1. Al2AsSb (space group C222): DFT (PBEsol) polycrystalline longitudinal elastic wave velocity vl 5.146 km/s, transverse elastic wave velocity in the polycrystal 2.883 km/s, ΘD (elastic) 322.7 K
2. alpha-MnS (space group Fm-3m): hybrid DFT (HSE06) (remark: not the ground state) largest on-site spin moment 4.531 μB [expt.: ordered moment = 4.54 μB (for Mn, at 4.2 K, by neutron diffraction)]
3. zirconium(IV) selenide (space group Pca21): DFT (PBEsol) ΔE (vs. P21/c phase) 36.09 meV/atom
4. barium yttrium niobate (space group Fm-3m), +1.5% strain applied along the [111] axis: DFT (PBE) (remark: doubtful) conduction-band effective mass 0.69 m_0
5. TiNaRbF6 (space group F-43m): PET-MAD-S 1.6 (machine-learned potential) E_form -3.52 eV atom⁻¹
6. GeSiO4 (space group Cm), Cm ordering, 50% unlike pairs: PBEsol+D3 (remark: doubtful: it includes the strain energy of another functional's geometry) E_form -2.08 eV atom⁻¹
7. RbK3F4 (space group Cmmm): PET-MAD-S 1.6 (machine-learned potential) E_form -2.94 eV atom⁻¹
8. SrGe2Si2 (space group P-3m1): PW91 atomic volume 23.7 Å^3/atom